Simulation summary

Cs3InCl6 (space group P21/c) by r²SCAN+rVV10 -> calculated least direct gap 4.59 eV
BaCd2O3 (space group Pmmn) by HSE -> calculated least direct gap 2.46 eV
Pb2ZnF6 (space group No. 8) by HSE -> calculated least direct gap 6.23 eV, density 7.25 g/cm³, energy above competing phases 23 meV/atom
NbBO4 (space group I41/amd) by HSE -> calculated least direct gap 4.33 eV, density 5.29 g/cm³, energy above competing phases -33 meV/atom; vs measured: density = 5.27 g/cm³ (zircon type, X-ray density)
NaRhSnBr6 (space group No. 146) by vdW-DF-cx -> calculated least direct gap 1.38 eV
Cs2Li3GaO4 (space group No. 72) by HSE -> calculated least direct gap 5.53 eV, density 4.68 g/cm³, energy above competing phases -18 meV/atom
Na5LiO2S (space group P4/mmm) by r²SCANh -> calculated least direct gap 2.68 eV, density 1.89 g/cm³, energy above competing phases 51 meV/atom
CsK(ClO4)2 (space group No. 75) by HSE -> calculated least direct gap 7.48 eV, density 2.79 g/cm³, energy above competing phases 97 meV/atom
spinel MgMn2O4 (space group No. 141) by r²SCAN+U -> calculated least direct gap 1.75 eV
Co2S7 (space group No. 11) by HSE -> calculated least direct gap 1.39 eV
V2O5 (space group No. 12) by HSE -> calculated least direct gap 3.95 eV; vs measured: V2O5 (Pmmn): smallest direct gap = 2.3 eV (powder, diffuse reflectance)
Nd2FeAlO6 (space group No. 14) by HSE (remark: 4f levels left out) -> calculated least direct gap 3.80 eV
Sr3SbI3 (space group Pm-3m) by HSE -> calculated least direct gap 1.93 eV
CaPbF4 (space group No. 141) by PBE0 -> calculated least direct gap 7.04 eV, density 5.76 g/cm³
K2LiInF6 (space group Fm-3m) by HSE -> calculated least direct gap 7.81 eV, density 3.66 g/cm³, energy above competing phases 4 meV/atom
Hg2ReF6 (space group No. 12) by r²SCAN -> calculated least direct gap 1.12 eV